{"compound": "CsCl-type cobalt monosilicide", "system": "under uniaxial strain of +0.5% in the [111] direction", "method": "OFR2", "average DOS within approximately ±0.2 eV of the Fermi level [states/eV per atom]": 0.784, "average Fermi velocity [10⁵ m/s]": 2.324, "electron spin polarization in an energy window around EF [%]": -67.14, "highest spin moment of any atom [μ_B]": 0.701, "strain energy [meV per atom]": 0.141, "uniaxial stress (tension positive) [GPa]": 1.183}
{"compound": "In2GaN3", "space_group": "P3m1", "system": "in the unit cell of In2AlN3", "method": "r2SCAN0", "calculated bandgap energy [eV]": 2.08}
{"compound": "Zr3SeTe5", "space_group": "P3m1", "method": "rev-vdW-DF2", "atomic volume [Å³/atom]": 29.0}
{"compound": "C18H12N4", "space_group": "P-1", "system": "(001) in-plane biaxial strain of +1.5%", "experimental value": "C18H12N4 (P-1): a = 6.389, b = 7.608, c = 8.311 Å (single crystal, 295 K, single-crystal X-ray diffraction, on the paper's own axes)", "method": "HSE06+D3", "unit-cell parameter a [angstrom]": 6.511, "lattice constant b [angstrom]": 7.602, "lattice constant c [angstrom]": 8.036, "mass density [g cm⁻³]": 1.263, "mean nearest-neighbor separation [angstrom]": 1.140, "min. H–1NN distance [angstrom]": 1.081}
{"compound": "ThSF2", "space_group": "Pmmn", "method": "DFT (r2SCAN)", "remark": "doubtful", "average electron effective mass [mₑ]": 2.40}
{"compound": "CaFeOSe", "space_group": "P21", "experimental value": "CaFeOSe (Pnma): optical gap 1.83 eV (taking the gap as indirect, at room temperature, by optical absorption, on a single crystal)", "method": "GAM", "calculated bandgap energy [eV]": 0.48}
{"compound": "LuTaO4 (lutetium orthotantalate)", "space_group": "Cmc21", "system": "under uniaxial strain of +3% in the [001] direction", "method": "TASK", "harmonic mean of the directional hole effective masses [mₑ]": 1.971}
{"compound": "Ta4Ni", "space_group": "I4/m", "method": "DFT (PBEsol)", "atomic volume [Å³/atom]": 16.4}
{"compound": "IrCu11", "space_group": "C2/m", "method": "PET-OMat-S (machine-learned potential)", "B0 [GPa]": 155}
{"compound": "rock salt yttrium mononitride", "space_group": "Fm-3m", "system": "under uniaxial strain of -1% in the [001] direction", "method": "DFT-LDA", "strain energy [meV per atom]": 1.508, "uniaxial stress (tension positive) [GPa]": -3.562}
{"compound": "Cr2CN", "space_group": "P-6m2", "method": "DFT-LDA", "average DOS within approximately ±0.4 eV of the Fermi level [states/eV per atom]": 0.519}
{"compound": "4H-zinc(II) sulfide", "system": "(11-20) in-plane biaxial strain of +0.5%", "method": "G0W0+BSE", "median of the optical transition energies [eV]": 6.165}
{"compound": "TlI-type tin(II) sulfide", "system": "(010) in-plane biaxial strain of +2%", "experimental value": "unstrained SnS (orthorhombic, Pnma): hole mass 0.95 m_e (density-of-states)", "method": "DFT (r2SCAN)", "harmonic mean of the directional hole effective masses [mₑ]": 0.151, "strain energy [meV per atom]": 6.906, "mean in-plane stress σ∥ (positive = tensile) [GPa]": 2.207}
{"compound": "Co6Zn3Al2Ga", "space_group": "Cmmm", "method": "hybrid DFT (HSE06)", "atomic volume [Å³/atom]": 11.4}
{"compound": "Sb2S3 (antimony(III) sulfide)", "space_group": "R-3c", "experimental value": "Sb2S3 (Pnma): smallest direct gap 1.72 eV (single crystal, optical absorption)", "method": "PBE0", "calculated Eg^dir [eV]": 2.365}
{"compound": "LaCoIr", "space_group": "Imma", "system": "at p = 20 GPa", "method": "DFT-LDA", "atomic volume [Å³/atom]": 15.1}